According to r²SCAN, cadmoselite (cadmium selenide) (at 2 GPa) has an average volume per atom of 28 Å³/atom. Experiment gives CdSe (P63mc) at ambient pressure a volume of 28.05 Å³/atom (diffraction).

According to PBE, orthorhombic Al$_3$InSb$_2$As$_2$ (space group Amm2) has an average volume per atom of 28 Å³/atom.